Calculated properties

| crystal | symmetry | system | method | remark | result | lab value |
|---|---|---|---|---|---|---|
| HgPbBaO₂Br₂ | #8 | - | DFT (r2SCAN) | - | formation energy -1.68 eV per atom | - |
| PtRb₄As₂ | #166 | point defect Sn_As, 1 of 8 replaced | hybrid DFT (HSE06) | - | D(E) averaged from about 0.4 eV below to about 0.4 eV above E_F 0.581 states/eV per atom | - |
| Pd₆Cu₂Co | #71 | - | DFT-PBEsol | - | average distance d_avg from Cu to the 12 nearest atoms 2.675 Å | - |
| In₅P₂Sb₃ | #71 | (010) face, 5.8 Å thick | DFT (r2SCAN) | - | work function 4.84 eV | - |
| BaRh2GeP | I4mm | (100) surface, 8.0 Å film | vdW-DF3-opt1 | - | work function 4.03 eV | - |
| NiCo₂Rh | #139 | - | vdW-DF2 | - | total magnetic moment per atom 1.20 μ_B/atom | - |
| Pt₂CoW | #63 | - | DFT-PBEsol | - | D(E) averaged from about 0.4 eV below to about 0.4 eV above E_F 0.893 states/eV per atom; spin polarisation near the Fermi level -15.07 %; maximum local spin moment 0.418 μB; ΔE_mix vs. P63/mmc WCo₃ and P63/mmc WPt₃ -0.353 meV atom⁻¹ | - |
| CrAuTe₂ | #166 | (101̄0) face, 10.3 Å thick | PET-OMat-S (machine-learned potential) | - | specific surface energy 0.50 J/m^2 | - |
| LiCdTi2Al2Ga2 | Fmm2 | - | hybrid DFT (HSE06) | - | formation energy -0.30 eV per atom | - |
| Ir₇Fe | #139 | point defect Ru_Fe, 1 of 4 replaced | hybrid DFT (HSE06) | doubtful | total magnetization of the cell 4.869 μB | - |
| Pt₃SeS₅ | #8 | sheet, layer number N = 1 | r2SCAN+D3(BJ) | - | reciprocal of the direction-averaged inverse hole effective mass 1.381 m_e | - |
| LiRb₂As | #63 | (010) face, 20.5 Å thick | DFT-PBEsol | - | IP 1.92 eV | - |
| Mn₅MoV₄ | #123 | (101) face, 11.2 Å thick | hybrid DFT (HSE06) | doubtful: it includes the strain energy of another functional's geometry | specific surface energy 3.78 J/m^2 | - |
| Sc₆Se₅S | #12 | point defect Vac_Sc× (site 2 of 2), 36-site supercell, all Δμ = 0 relative to the elemental phases | DFT-PBEsol | - | ΔE_f 1.28 eV | - |
| Nb₄B₂SnGe | #187 | (112̄0) face, 4.9 Å thick | r2SCAN+SOC | - | work function 3.92 eV | - |
| Nb₂Hf₂CN₃ | #10 | - | DFT (r2SCAN) | - | cell volume per atom 11.3 Å^3/atom | - |
| Cu₅Co₂ | #71 | (100) face, 4.9 Å thick | DFT-PBEsol | doubtful | D(E) averaged from about 0.2 eV below to about 0.2 eV above E_F 0.905 states/eV per atom; spin polarisation near the Fermi level -61.25 % | - |
| HfMgAs₂ | #160 | point defect Se_As (site 1 of 2), 1 of 32 replaced | DFT (r2SCAN) | - | a-axis lattice constant 3.836 Å; lattice constant c 19.69 Å; mean dopant–neighbour distance over the 6 closest atoms 2.824 Å; volume change per atom 0.061 % | - |
| MAX-phase GaTa₂C | - | point defect W_Ta, 1 of 16 replaced | DFT-PBEsol | - | D(E) averaged from about 0.4 eV below to about 0.4 eV above E_F 0.361 states/eV per atom | - |
| AgCNS | #15 | - | HISS | doubtful: it relaxed to a cell whose proportions differ from the given one's by over 8% | calculated width of the largest electronic gap close to E_F 4.154 eV; calculated HOMO-LUMO gap 4.154 eV | AgCNS (C2/c): band gap = 3.4 eV (powder, nanostructure, diffuse reflectance) |
| In₂AgMnSe₄ | #121 | - | MACE-MPA-0 (machine-learned potential) | - | cell volume per atom 29.0 Å^3/atom | - |
| YSeO₃F | #11 | - | hybrid DFT (HSE06) | - | calculated energy gap 5.62 eV | - |
| Tl2Cu2SnSe4 | Fmm2 | - | hybrid DFT (HSE06) | - | calculated width of the largest electronic gap close to E_F 0.871 eV; calculated HOMO-LUMO gap 0.871 eV | - |
| La₈Ge₅As | #82 | point defect Cᵢ×, 28-atom supercell | HSE03 | - | D(E) averaged from about 0.4 eV below to about 0.4 eV above E_F 0.493 states/eV per atom | - |